With PBE, we obtain for the (11-20) surface plane of γ-molybdenum monocarbide in P-6m2, no. 187 (7.3 Å thick film) a density of states N(E) averaged over approximately E_F ± 0.2 eV of 0.472 states/eV per atom. With MACE-MPA-0 (machine-learned potential), we obtain for the (100) surface plane of marcasite-type iron diselenide (7.0 Å thick film) a surface energy γ of 1.16 J m-2. Calculations on the (001) surface plane of magnesium metasilicate in C2/m, no. 12 (5.6 Å thick film) with PBE yield a mean NN distance of 1.698 Å, a film thickness measured between the outermost atomic centers of 4.332 Å and a min. internuclear distance of 1.592 Å. Calculations on bcc Fe in Im-3m with MACE-MPA-0 (machine-learned potential) yield an atomic volume of 11.9 Å^3/atom. Measurements on it find a volume of 11.64 Å³/atom (10 K, diffraction). With PBEsol, we obtain for the (11-20) surface plane of PtSeTe in P3m1, no. 156 (7.9 Å thick film) a density of states N(E) averaged over approximately E_F ± 0.2 eV of 0.678 states/eV per atom. With LDA, we obtain for Hf6ZrMoN4 in Imm2, no. 44 a density of states N(E) averaged over approximately E_F ± 0.4 eV of 0.486 states/eV per atom. Calculations on the (010) surface plane of Al3InP2Sb2 in Cm, no. 8 (8.4 Å thick film) with PBEsol yield an ionization potential of 5.07 eV. Calculations on Pb3Ge8C in Pm, no. 6 with r2SCAN yield a density of states N(E) averaged over approximately E_F ± 0.4 eV of 0.272 states/eV per atom. Calculations on the (100) surface plane of NbW in Cmmm, no. 65 (8.0 Å thick film) with MACE-MPA-0 (machine-learned potential) yield a surface energy γ of 2.99 J m-2. With PBEsol, we obtain for a neutral Al-on-P antisite (site 4 of 6) in GaAlP2 in P3m1 (36-atom cell, from the pure elements) an energy of formation of 3.96 eV. Calculations on Ga substituting for Si (next to 1 Mo, 5 Si and 4 W) in W3MoSi8 in Cmmm (1 in 24) with r2SCAN yield a density of states N(E) averaged over approximately E_F ± 0.4 eV of 0.136 states/eV per atom. Calculations on B9GeAl2Sb12 in Cm (far pair) with PBE+D3(BJ) (remark: doubtful: it includes the strain energy of another functional's geometry) yield an E_int of the pair (< 0 for attraction) of -0.281 eV. Calculations on GaAl3PAs3 in R3m, no. 160 with PET-OMAD-S (machine-learned potential) yield an enthalpy of formation of -0.42 eV/atom. With PBE, we obtain for BaSrCoNiO5 in Pmmm, no. 47 a density ρ of 5.969 g/cm3, a mean NN distance of 2.064 Å, a lattice parameter a of 3.762 Å, a length of lattice vector b of 5.583 Å, a lattice constant c of 5.598 Å and a Sr–neighbour distance averaged over the 10 closest atoms of 2.717 Å. With LDA, we obtain for HfZrCoNi3Si4 in P2, no. 3 (remark: doubtful: it includes the strain energy of another functional's geometry) a ΔE_mix vs. C222 Hf2CoNi3Si4 and C222 Zr2CoNi3Si4 of 0.467 meV atom⁻¹. Calculations on a (100) film of Ba2PdO3 (about 10 Å thick, with Pb for the outermost Ba) with PBE yield a vacuum work function of 4.01 eV.